r2SCAN run on TaWN2 (space group Pmm2), neutral W-on-Ta antisite, 32-atom cell finished: N(E) within ~0.4 eV of EF = 0.390 states/eV per atom
revPBE run on Ti3VC2N2 (space group R3m), S replacing C (next to 3 Ti and 3 V), doped with 12.5% sulfur finished: N(E) within ~0.4 eV of EF = 0.367 states/eV per atom
r2SCAN run on SnSi5C4Ge2 (space group P3m1) finished: N(E) within ~0.4 eV of EF = 0.165 states/eV per atom
PBE+D3(BJ) run on Hf3SnSe8 (space group P-3m1) finished: N(E) within ~0.4 eV of EF = 0.177 states/eV per atom, G_VRH = 19.68 GPa, Hill Young's modulus EH = 49.73 GPa, single-crystal elastic constant C11 = 97.74 GPa, single-crystal elastic constant C12 = 27.55 GPa, single-crystal elastic constant C13 = 15.75 GPa
PBE run on WMoAl10 (space group P312), neutral Mo-on-Al antisite (site 2 of 5), 36-atom cell finished: N(E) within ~0.4 eV of EF = 0.306 states/eV per atom
r2SCAN+rVV10 run on NiAl3 (space group Cmmm) finished: N(E) within ~0.4 eV of EF = 0.393 states/eV per atom
PBE run on Li2In2TaNb3N8 (space group C222) (remark: doubtful: the average over energy may be far from the value at the Fermi level itself, and can even change the other way) finished: N(E) within ~0.4 eV of EF = 0.271 states/eV per atom
PBE run on Mo6AlPt (space group Pm-3) finished: N(E) within ~0.4 eV of EF = 0.684 states/eV per atom
RPBE run on TaS2, sheet (remark: doubtful) finished: N(E) within ~0.4 eV of EF = 0.614 states/eV per atom
PBE run on TaSi4C5 (space group P3m1) finished: N(E) within ~0.4 eV of EF = 0.214 states/eV per atom
AM05 run on Si2CGe (space group Cm), N replacing C (site 1 of 2), doped with 25% nitrogen finished: N(E) within ~0.4 eV of EF = 0.152 states/eV per atom
LDA run on Co3B (space group Pnma) finished: N(E) within ~0.4 eV of EF = 1.154 states/eV per atom, spin polarization around the Fermi energy = -46.97 %, largest atomic spin magnetic moment = 1.084 μ_B [measured: ordered moment 1.116 μB (for Co, saturation magnetization)]
WC run on GeC2Si5 (space group Amm2), neutral H at an interstitial site, calculated in a cell of 32 atoms finished: N(E) within ~0.4 eV of EF = 0.192 states/eV per atom
LDA run on Ge2SbGaTe5 (space group P3m1), neutral Sb-on-Te antisite (next to 3 Ga), 36-atom cell finished: N(E) within ~0.4 eV of EF = 0.251 states/eV per atom
r2SCAN run on Hf3WSi8 (space group Amm2), Zr replacing Hf (site 2 of 2), 1 of 12 replaced (remark: doubtful: the cells may differ in a second way, such as a distortion that only some of them made, so their differences needn't come from the stated change) finished: N(E) within ~0.4 eV of EF = 0.339 states/eV per atom
PBE run on Ti2NbCN2 (space group P3m1), Se replacing C, 1 of 4 replaced finished: N(E) within ~0.4 eV of EF = 0.436 states/eV per atom